Q: What does PET-OMat-S (machine-learned potential) give for In2Rh (P4/mmm, tetragonal)?
A: The mean atomic volume is 22 Å³/atom.

Q: What does r2SCAN give for Ag3K2CsSb2 (R-3m, rhombohedral)?
A: The mean atomic volume is 33 Å³/atom.

Task: estimate the MS-PBEl result for TlLaSSe (P-6m2, hexagonal).
Answer: mean atomic volume 31 Å³/atom

Task: estimate the r2SCAN result for W3Nb2Ta (Amm2, orthorhombic).
Answer: mean atomic volume 17 Å³/atom

Q: What does HSE06 give for SrNb2Cu2 (I4/mmm)?
A: The mean atomic volume is 20 Å³/atom.

Q: What does MS-PBEl give for NiGe (P2_13, cubic)?
A: The mean atomic volume is 13 Å³/atom.
In the lab, NiGe (Pnma) shows a volume of 13.40 Å³/atom (diffraction).

Task: estimate the EAM (force field) result for B2 CoAl (Pm-3m, cubic).
Answer: mean atomic volume 13 Å³/atom

Q: What does r2SCAN give for MgCN2 (R-3m, rhombohedral) (+0.75% biaxial strain parallel to (0001))?
A: The mean atomic volume is 11 Å³/atom.